{"compound": "SmS2", "space_group": "No. 14", "method": "GGA-PBEsol", "mass per unit volume [g cm⁻³]": 5.859, "mean nearest-neighbor separation [Å]": 2.556, "cell length a [Å]": 7.992, "cell length b [Å]": 3.926, "unit-cell parameter c [Å]": 7.749, "lattice angle β of the conventional cell [degrees]": 90.16, "observed": "SmS2 (cubic): density 5.66 g/cm³"}
{"compound": "Mo4Au3O12", "space_group": "No. 204", "method": "r²SCAN", "volume [A^3/atom]": 12}
{"compound": "YCuO3", "space_group": "Pm-3m", "method": "RPA@r2SCAN", "remark": "doubtful: it includes the strain energy of another functional's geometry", "formation energy per atom [eV/atom]": -2.0}
{"compound": "PdAu4Ag", "space_group": "No. 216", "method": "MS-B86bl", "density of states N(E) averaged over approximately E_F ± 0.2 eV [states/eV per atom]": 0.325}
{"compound": "Ge4SiC5", "space_group": "No. 160", "system": "at 8 GPa", "method": "optB88-vdW", "density of states N(E) averaged over approximately E_F ± 0.2 eV [states/eV per atom]": 0.188}
{"compound": "ZrCo2Sb2", "space_group": "P-3m1", "system": "at 3 GPa", "method": "GGA-PBEsol", "density of states N(E) averaged over approximately E_F ± 0.2 eV [states/eV per atom]": 0.758}
{"compound": "MnFe2Pt2Pd5", "space_group": "No. 99", "system": "biaxially strained by -2.4% in the (001) plane, cell otherwise fixed", "method": "GGA-PBEsol", "magnetic moment per atom [μB per atom]": 1.1}
{"compound": "Nb4Mo8IrRh3", "space_group": "No. 8", "system": "+1.5% (001) biaxial strain", "method": "HSE", "volume [A^3/atom]": 16}
{"compound": "Cd2Zn3S2Te3", "space_group": "No. 160", "system": "+2% (0001) biaxial strain", "method": "HSE", "volume [A^3/atom]": 28}
{"compound": "Co3PtCu", "space_group": "R3m", "method": "SevenNet-0 (machine-learned potential)", "C44 [GPa]": 36.31, "ν_H": 0.373, "longitudinal wave velocity of the polycrystalline aggregate [km/s]": 4.836, "transverse sound velocity v_t of the polycrystalline aggregate [km/s]": 2.177, "θ_D from elastic constants [K]": 316.6}
{"compound": "ScSb3Se4Te2", "system": "2D sheet, uniaxially strained in-plane by +3%, normal to a shortest lattice vector", "method": "r²SCAN", "directional harmonic mean hole mass ⟨1/m_h*⟩⁻¹ [mₑ]": 0.578, "total energy per atom referenced to zero strain [meV per atom]": 4.289, "2D uniaxial stress σ (positive in tension) [N/m]": 1.558}
{"compound": "TaW3S5Se3", "space_group": "Cm", "system": "-2% biaxial strain in the (100) plane", "method": "rev-vdW-DF2", "density of states N(E) averaged over approximately E_F ± 0.4 eV [states/eV per atom]": 0.318, "total energy per atom referenced to zero strain [meV per atom]": 12.77, "mean in-plane normal stress in the tension-positive convention [GPa]": -5.410}
{"compound": "Sc3O4Br", "space_group": "No. 123", "method": "GGA-PBEsol", "remark": "without LO-TO splitting", "top zone-centre optical mode [1/cm]": 602}
{"compound": "AuBiS2", "space_group": "No. 166", "system": "constrained to the AgBiS2 lattice", "method": "GGA-PBEsol", "density of states N(E) averaged over approximately E_F ± 0.2 eV [states/eV per atom]": 0.189, "⟨v_F⟩ [10⁵ m/s]": 5.585}
{"compound": "CoIr4Fe3", "space_group": "I4/mmm", "method": "v2-sregTM", "remark": "doubtful", "magnetic moment per atom [μB per atom]": 1.0}
{"compound": "Na2H4InO4I", "space_group": "P4/nmm", "method": "GW (G₀W₀@r2SCAN)", "calculated direct gap E_g,dir [eV]": 5.734}
{"compound": "hexagonal La2O3", "space_group": "No. 164", "method": "r²SCAN", "remark": "doubtful", "directional harmonic mean hole mass ⟨1/m_h*⟩⁻¹ [mₑ]": 1.976}
{"compound": "ZnInGaSnN4", "space_group": "No. 39", "system": "100% unlike-species pairs, Cm ordering", "method": "PET-OMat-S (machine-learned potential)", "modulus of rigidity (Hill average) [GPa]": 70.23, "VRH Young's modulus [GPa]": 179.6, "highest phonon frequency at q = 0 for the cell used in the calculation [1/cm]": 618.8, "ΔE vs. Pm order [meV per atom]": -36.64, "ν_H": 0.278, "longitudinal wave velocity of the polycrystalline aggregate [km/s]": 5.999}
{"compound": "KAgHgS2", "space_group": "No. 12", "method": "B3LYP", "calculated band-gap energy [eV]": 1.5}
{"compound": "ScTaS4", "space_group": "No. 10", "method": "rVV10", "lowest optical-branch frequency at the BZ center (negative for an imaginary mode) [1/cm]": -123.5}
{"compound": "TiMoCN", "space_group": "No. 160", "method": "PET-MAD-S 1.6 (machine-learned potential)", "C44 [GPa]": 165.3, "ν_H": 0.301, "longitudinal wave velocity of the polycrystalline aggregate [km/s]": 7.976, "transverse sound velocity v_t of the polycrystalline aggregate [km/s]": 4.259, "θ_D from elastic constants [K]": 657.0}
{"compound": "Fe2Ga2O5", "space_group": "No. 164", "system": "ferromagnetic (11-20) planes stacked antiferromagnetically", "method": "vdW-DF-cx", "remark": "doubtful: it includes the strain energy of another functional's geometry", "ΔE relative to the FM-initialized calculation [meV per Fe atom]": 155.3}
{"compound": "Ba2TaNbO6", "space_group": "No. 123", "method": "SevenNet-l3i5 (machine-learned potential)", "volume [A^3/atom]": 14}
{"compound": "Mn6S4SeTe", "space_group": "No. 8", "method": "PET-OMat-S (machine-learned potential)", "remark": "not the ground state", "modulus of rigidity (Hill average) [GPa]": 14.21, "VRH Young's modulus [GPa]": 38.22, "ν_H": 0.345, "longitudinal wave velocity of the polycrystalline aggregate [km/s]": 3.982, "transverse sound velocity v_t of the polycrystalline aggregate [km/s]": 1.937, "θ_D from elastic constants [K]": 223.8}
{"compound": "Ca2RuNbO6", "space_group": "No. 12", "method": "GGA-PBEsol", "formation energy per atom [eV/atom]": -2.5}
{"compound": "Pb2SnO4", "space_group": "No. 139", "method": "DD-RSH-CAM", "calculated band-gap energy [eV]": 3.5}
{"compound": "TaNiGa", "space_group": "No. 63", "system": "biaxially strained by -3% in the (010) plane, cell otherwise fixed", "method": "EV93", "density of states N(E) averaged over approximately E_F ± 0.2 eV [states/eV per atom]": 0.413}
{"compound": "MgSc2Ni", "space_group": "No. 123", "method": "PET-OMat-S (machine-learned potential)", "modulus of rigidity (Hill average) [GPa]": 31.74, "VRH Young's modulus [GPa]": 81.32, "C11 [GPa]": 125.0, "C12 [GPa]": 40.93, "C13 [GPa]": 49.10, "C33 [GPa]": 61.53}
{"compound": "ScTiTaO6", "space_group": "No. 163", "method": "HLE17", "remark": "doubtful", "CBM effective mass [mₑ]": 2.55}
{"compound": "ZnIn2S4", "space_group": "P63mc", "method": "HSE06@PBE", "calculated band-gap energy [eV]": 1.2, "observed": "band gap 2.4 eV (hexagonal, powder, UV-vis diffuse reflectance)"}
{"compound": "CdSc2SnO6", "space_group": "No. 146", "method": "r²SCAN", "strong optical absorption onset E_onset at 10 μm⁻¹ [eV]": 4.487, "reflectance (589 nm) [%]": 12.79, "RI at 589 nm": 2.114, "optical constant k at λ = 589 nm": 0.000, "RI at 193 nm": 2.507, "optical constant k at λ = 193 nm": 1.311}
{"compound": "Mg2CdZnS4", "space_group": "No. 1", "method": "HSE", "mass per unit volume [g cm⁻³]": 3.258, "mean nearest-neighbor separation [Å]": 2.410, "cell length a [Å]": 6.930, "cell length b [Å]": 6.934, "unit-cell parameter c [Å]": 13.23}